Q: What does r2SCAN+D3(BJ) give for W2S2SeTe [P3m1, #156] (-1% biaxial strain in the (0001) plane)?
A: The lattice constant a is 3.253 Å, the lattice constant c is 13.00 Å, the density is 8.894 g/cm³, the mean distance to the nearest neighbour is 2.479 Å, the shortest distance from Te to its first shell of neighbours is 2.700 Å and the longest distance from Te to its first shell of neighbours is 2.700 Å.

Task: estimate the DFT (r2SCAN) result for ZrSi2-type HfGe2 (+3% uniaxial strain along [100]).
Answer: lattice constant a 3.895 Å, lattice constant b 14.88 Å, lattice constant c 3.715 Å, density 9.986 g/cm³, mean distance to the nearest neighbour 2.683 Å and shortest distance from Hf to its first shell of neighbours 2.775 Å
In experiments on HfGe2 (Cmcm), a = 3.793 Å (polycrystal, powder X-ray diffraction, on the paper's own axes).

Q: What does hybrid DFT (HSE06) give for Zn3SnHg2S6 [P1, #1] (-3.6% uniaxial strain along [100])?
A: The lattice constant a is 6.484 Å, the lattice constant b is 7.093 Å, the lattice constant c is 7.091 Å, the density is 5.329 g/cm³, the mean distance to the nearest neighbour is 2.406 Å and the shortest distance from Sn to its first shell of neighbours is 2.740 Å.

Task: estimate the DFT (r2SCAN) result for AuIn2 [Pnma, #62].
Answer: lattice constant a 7.520 Å, lattice constant b 4.175 Å, lattice constant c 8.617 Å, density 10.47 g/cm³, mean distance to the nearest neighbour 2.823 Å and shortest distance from In to its first shell of neighbours 2.750 Å
As measured, AuIn2 (Fm-3m) has a density of 10.3 g/cm³.

Task: estimate the DFT (r2SCAN) result for TiPt8 [I4/mmm, #139].
Answer: lattice constant a 8.359 Å, lattice constant c 3.915 Å, density 19.53 g/cm³, mean distance to the nearest neighbour 2.730 Å, shortest distance from Ti to its first shell of neighbours 2.738 Å and longest distance from Ti to its first shell of neighbours 2.751 Å
When TiPt8 (I4/mmm) is measured, a = 8.312, c = 3.897 Å (diffraction).

Q: What does DFT (r2SCAN) give for Ti2SiGe [C2/m] (-0.5% biaxial strain in the (100) plane)?
A: The lattice constant a is 8.469 Å, the lattice constant b is 3.630 Å, the lattice constant c is 8.874 Å, the density is 5.366 g/cm³, the mean distance to the nearest neighbour is 2.618 Å and the shortest distance from Ge to its first shell of neighbours is 2.625 Å.

Task: estimate the DFT (r2SCAN) result for Ni3Al5 [C2/m, #12] (+3% biaxial strain in the (001) plane).
Answer: lattice constant a 10.84 Å, lattice constant b 2.892 Å, lattice constant c 8.698 Å, density 4.813 g/cm³, mean distance to the nearest neighbour 2.479 Å and longest distance from Ni to its first shell of neighbours 2.892 Å

Task: estimate the hybrid DFT (HSE06) result for CaSiF6 [R-3, #148] (remark: doubtful: two programs disagree under PBEsol).
Answer: lattice constant a 5.500 Å
As measured, CaSiF6 (R-3) has a = 5.35, c = 13.583 Å (laboratory powder X-ray diffraction).